{"compound": "Sc5Hf3As8", "space_group": "R-3m", "method": "PBEsol", "min. optical phonon freq. at Γ (imag. as negative) [cm⁻¹]": 79.12}
{"compound": "Sr2AgSn", "space_group": "P21/m", "method": "PET-OMat-S (machine-learned potential)", "min. optical phonon freq. at Γ (imag. as negative) [cm⁻¹]": 48.37}
{"compound": "C12H30I4N2", "space_group": "C2/m", "system": "at 3 GPa", "method": "r²SCAN", "volume per atom [A^3/atom]": 9.6, "observed": "C12H30I4N2 (C2/m) at ambient pressure: volume 11.72 Å³/atom (295 K, diffraction)"}
{"compound": "Sc3C2Ge", "space_group": "P63/mmc", "system": "-0.75% biaxial strain in the (11-20) plane", "method": "r²SCAN", "volume per atom [A^3/atom]": 15.4}
{"compound": "Sr2PtAg", "space_group": "R3m", "method": "HSE06", "remark": "doubtful", "Fermi velocity averaged over the Fermi surface [10⁵ m/s]": 5.042}
{"compound": "CoMoTa", "space_group": "I4mm", "method": "PBEsol", "volume per atom [A^3/atom]": 14.5}
{"compound": "barium vanadium sulfide (BaVS3)", "space_group": "Pm-3m", "method": "mBEEF", "DOS near E_F (about ±0.2 eV) [states/eV per atom]": 0.806, "degree of spin polarisation around E_F [%]": 93.29}
{"compound": "TaTiSi", "space_group": "P-62m", "method": "PET-OMat-S (machine-learned potential)", "min. optical phonon freq. at Γ (imag. as negative) [cm⁻¹]": 116.8}